Simulation summary

Q: What does r2SCAN, on the structure from B3LYP, of the electrons alone, at long wavelengths give for Li2Ti3Pt2CuAl3 (space group Imm2)?
A: The r2SCAN refractive index is 4.890 and the optical birefringence from the r2SCAN functional is 0.126.

Q: What does r2SCAN, on the structure from HSEsol, of the electrons alone, at long wavelengths give for pyrite-type MgTe2 (space group Pa-3)?
A: The r2SCAN refractive index is 2.956 and the optical birefringence from the r2SCAN functional is 0.000.

Task: estimate the r2SCAN, on the structure from HSE06+D3, of the electrons alone, at long wavelengths result for MoTe2 (space group R3m).
Answer: r2SCAN refractive index 4.165 and optical birefringence from the r2SCAN functional 0.948
In the lab, MoTe2 (2H, P63/mmc) shows a refractive index of 4.84 (at 1550 nm, in the basal plane, spectroscopic ellipsometry). In the lab, MoTe2 (P63/mmc) shows a size of the birefringence of 1.54 (roughly, negative, for light of 1,550 nm, by spectroscopic ellipsometry, on exfoliated multilayer flakes).